First-principles data

KBC (P63/mmc) / SevenNet-0 (machine-learned potential) (remark: doubtful: it relaxed to a cell whose proportions differ from the given one's by over 8%) / formation energy per atom 0.2 eV per atom
TaV2N3 (P4/mmm) / MS1 / V/N 11 A^3/atom
Mn3FeAg2Al6 (I4mm) / PBEsol / crystal density 6.128 g cm⁻³ / avg. NN distance r_NN 2.556 Å / lattice constant a 3.959 Å / lattice constant c 20.69 Å / mean nearest-neighbour (NN) distance of iron for a coordination number of 8 2.494 Å / mean nearest-neighbour (NN) distance of manganese for a coordination number of 8 2.532 Å
orthorhombic SnCGeSi5 (Pmm2), shear strain of +6.75% between the [001] and [010] directions / r2SCAN+D3(BJ) / density of states within about 0.2 eV of the Fermi energy 0.068 states/eV per atom
monoclinic Mg2TiTaN4 (P2/m) / r2SCAN / formation energy per atom -1.4 eV per atom
tetragonal Li2MnSnSe4 (I-4), -3% equibiaxial strain in (001) / PBEsol+DMFT / largest long-lived d-shell local moment in the paramagnetic state 4.803 Bohr magnetons / highest instantaneous on-site magnetic moment of the d electrons 4.824 Bohr magnetons
C16 Zr2Ni / LDA / V/N 17 A^3/atom [observed: volume = 18.32 Å³/atom (diffraction)]
Li2BiSbTe4 (P2/m) / PBEsol (remark: doubtful) / direction-averaged optical dielectric constant 18.75 / n_∞ (orientational average) 4.330
tetragonal CsRbN3I (P4212) / r2SCAN / V/N 29 A^3/atom
rhombohedral ordered Sn1.5Ge1.5C2 (R3m) / PBEsol / density of states within about 0.2 eV of the Fermi energy 0.318 states/eV per atom
AlNb2GaSb2 (P-4m2) / MS2 / density of states within about 0.2 eV of the Fermi energy 0.498 states/eV per atom
monoclinic Cu2ZnAl2Se5 (Cm) / r2SCANh / V/N 22 A^3/atom
cubic Rb3SeO4F (P-43m) / PBEsol / ν_VRH 0.299 / polycrystalline longitudinal sound velocity 3.544 km/s / transverse acoustic velocity v_T in polycrystalline form 1.898 km/s / θ_D from elastic constants 228.6 K
γ-indium monoselenide, external pressure of 1.5 GPa / PBEsol on HSE06 bands + SOC / directionally averaged electron mobility at 300 K 1289 cm²/Vs / basal-plane component of the electron mobility tensor at 300 K 1047 cm²/Vs / c-axis electron mobility at 300 K 1775 cm²/Vs / μ_h (300 K, directional average) 159.8 cm²/Vs / mobility of holes parallel to the basal plane at T = 300 K 47.26 cm²/Vs / out-of-plane (c-axis) hole mobility at 300 K 384.8 cm²/Vs [observed: InSe (R3m): electron mobility = 1390 cm²/(V s) (3.2e+14 carriers per cm³, in the basal plane, 295 K, Hall mobility, Hall effect); InSe (phase not stated) at ambient pressure: hole mobility = 5 cm²/(V s)]
orthorhombic MoPt2 (Immm), under uniaxial strain of -3% in the [010] direction, other dimensions fixed / MEAM (force field) / lowest zone-center optical phonon frequency (negative if imaginary) 106.4 cm^-1
orthorhombic ordered Sn0.1Ge0.9 (Imm2) / r2SCAN / formation energy per atom 0.0 eV per atom
tetragonal CsLiO (P4/nmm) / HSE06 (remark: doubtful: it includes the strain energy of another functional's geometry) / formation energy per atom -1.4 eV per atom
monoclinic ordered Cd0.5Hg0.25Zn0.25Se (Cm), +1.6% equibiaxial strain in (001) / r2SCAN / V/N 28 A^3/atom
rhombohedral ordered AlAs0.4P0.6 (R3m), -0.75% equibiaxial strain in (0001) / PET-MAD-S 1.6+D3(BJ) (machine-learned potential) / V/N 21 A^3/atom
hexagonal Ni3Ge (P63/mmc), [1-100] axis strained uniaxially by +1.2% / PET-OMat-S (machine-learned potential) / lowest zone-center optical phonon frequency (negative if imaginary) 35.27 cm^-1
W2MoCr (Fm-3m) / PET-OMAD-S (machine-learned potential) / bulk modulus B 274 GPa
trigonal Ru3Cu2Ag (P3m1) / MACE-MPA-0 (machine-learned potential) (remark: without LO-TO splitting) / highest optical phonon frequency at Γ 222 cm^-1
orthorhombic Ag3Al5 (Cmm2) / r2SCAN / electrical resistivity at 300 K 8 μΩ cm
BiSbO3 (Pna21), -3% uniaxial strain along [100] / r2SCAN / V/N 17 A^3/atom